ordered Mg0.875Zn0.125O (space group Cm, No. 8), sulfur replacing oxygen (S(O)) (site 3 of 8), 1 out of 32
functional: BEEF-vdW
calculated widest gap near the Fermi level: 2.908 eV
calculated gap between filled and empty levels: 2.908 eV

Ag6 Ca1 In6 (space group C2/m, No. 12)
functional: DFT (r2SCAN)
density of states within about 0.4 eV of the Fermi level: 0.319 states/eV per atom

Cl5 Rb2 S1 Ta1 (space group I4mm, No. 107)
functional: GW (G₀W₀@r2SCAN)
calculated widest gap near the Fermi level: 4.556 eV
calculated gap between filled and empty levels: 4.556 eV

Al1 Ga1 In2 Sb4 (space group Pm, No. 6), neutral missing aluminum atom (v(Al)) (site 2 of 2), supercell size: 32 atoms, reference: pure elements
functional: DFT (r2SCAN)
remark: doubtful
formation energy: 2.60 eV

S2 Sb1 Te3 Y6 (space group C2/m, No. 12), neutral yttrium self-interstitial (Y(i)), supercell size: 36 atoms, reference: pure elements
functional: MACE-MPA-0 (machine-learned potential)
formation energy: 3.97 eV

Cu1 Ni1 Pt1 Ta1 (space group I-4m2, No. 119)
functional: EAM (force field)
volume: 13.3 Å³/atom

Cd2GeSe4 (space group I-42m)
functional: hybrid DFT (HSE06)
calculated smallest direct gap: 2.365 eV

Al1 Nb1 Ni2 (space group P63/mmc, No. 194), (10-10) slab, thickness t = 10.4 Å
functional: DFT (r2SCAN)
density of states within about 0.2 eV of the Fermi level: 0.846 states/eV per atom

Cd9 Hg6 Se13 Te2 (space group Cm, No. 8), near pair
functional: SevenNet-l3i5 (machine-learned potential)
interaction energy of the pair (negative for attraction): -0.052 eV

La1 Mg5 Y2 (space group I4/mmm, No. 139), neutral lanthanum on the yttrium site (La(Y)), supercell size: 40 atoms, reference: pure elements
functional: rMS-RPBEl
remark: doubtful: it includes the strain energy of another functional's geometry
formation energy: 0.12 eV

sulvanite-type copper vanadium telluride, tungsten replacing vanadium (W(V)), 1 out of 4
functional: DFT (r2SCAN)
lattice constant a: 5.907 Å
mean distance from the doped site to its 4 nearest neighbours: 2.601 Å
change in volume per atom: 0.107 %

ordered W2.5Mo0.5Ni (space group P-4m2, No. 115)
functional: hybrid DFT (HSE06)
bulk modulus: 298 GPa

Fe1 Pt2 Zr5 (space group Pbam, No. 55), (100) slab, thickness t = 7.2 Å
functional: hybrid DFT (HSE06)
remark: doubtful: it includes the strain energy of another functional's geometry
surface energy: 1.54 J/m2

As1 Sn3 Te2 (space group I4/mmm, No. 139), (110) slab, thickness t = 12.1 Å
functional: r2SCAN-L
work function: 4.36 eV

BaMg2FeH8 (space group P-3m1)
functional: hybrid DFT (HSE06)
formation energy: -0.40 eV/atom

Au1 Rb1 Te1 (space group P63/mmc, No. 194), barium replacing rubidium (Ba(Rb)), 1 out of 8
functional: rSCAN
calculated gap between filled and empty levels: 0.000 eV

Sc2Ni3Zn (space group P63/mmc), Mg substituting for Sc, 1 in 12
functional: DFT (r2SCAN)
lattice constant a: 4.989 Å
lattice constant c: 7.790 Å
mean distance from the doped site to its 16 nearest neighbours: 2.903 Å
change in volume per atom: -0.375 %

Bi2 La1 Pd1, (101)-oriented slab, around 8 Å in thickness, indices relative to the ordered structure's axes, outermost Bi exchanged for Sb
functional: DFT (PBEsol)
calculated band gap: 0.00 eV

Al3 Ga1 In3 N7 (space group Cm, No. 8), neutral gallium on the aluminum site (Ga(Al)) (site 3 of 3), supercell size: 42 atoms, reference: pure elements
functional: MS0
remark: doubtful: it includes the strain energy of another functional's geometry
formation energy: 2.06 eV

Ba3 Cu2 Si4 (space group C2/m, No. 12)
functional: DFT (PBEsol)
lowest optical phonon at the zone centre (negative if imaginary): 61.78 cm⁻¹

oxovanadium(V) phosphate (VPO5), two-dimensional crystal
functional: PBEsol+U
electron affinity: 5.59 eV

orthorhombic lanthanum disulphide
functional: DFT (PBEsol)
volume: 22.1 Å³/atom
measured: volume = 22.93 Å³/atom (diffraction)

S3 Sn1 Te1 Zr1 (space group P3m1, No. 156)
functional: HSE06+D3(BJ)
density of states within about 0.4 eV of the Fermi level: 0.096 states/eV per atom

C1 S1 Y2 (space group P63/mmc, No. 194), nitrogen replacing carbon (N(C)), 1 out of 8
functional: PET-MAD-S 1.6 (machine-learned potential)
substitution energy: -2.80 eV

Ba1 F1 Mn1 P1 (space group P4/nmm, No. 129), (100) slab, thickness t = 3.9 Å
functional: DFT (PBEsol)
work function: 3.44 eV

KAgF5 (space group C2/m), (100) surface, 8.5 Å film
functional: DFT (r2SCAN)
density of states within about 0.2 eV of the Fermi level: 0.068 states/eV per atom

Al1 Ni1 O4 Sc1 (space group Imma, No. 74), neutral missing scandium atom (v(Sc)), supercell size: 28 atoms, reference: pure elements
functional: DFT (r2SCAN)
remark: not the ground state; doubtful
formation energy: 12.55 eV

Cr1 Rh3 (space group Pm-3m, No. 221)
functional: DFT (PBEsol)
volume: 13.1 Å³/atom

Bi3 Ge2 Sb1 Te8 (space group Pm, No. 6)
functional: r2SCANh
calculated band gap: 1.02 eV

Ag6 Au2 Sb1 (space group Immm, No. 71), (010) slab, thickness t = 13.0 Å
functional: r2SCAN+rVV10
surface energy: 1.20 J/m2

Br4 Cl2 Ir1 K2 (space group C2/m, No. 12), (001) slab, thickness t = 11.7 Å
functional: DFT (r2SCAN)
magnetic moment: 0.11 μB/atom

N1 Nb3 (space group Pnma, No. 62), (001) slab, thickness t = 8.1 Å
functional: DFT (r2SCAN)
mean distance to the nearest neighbour: 2.106 Å
distance between the film's outermost nuclei: 6.752 Å
shortest distance between two atoms: 2.071 Å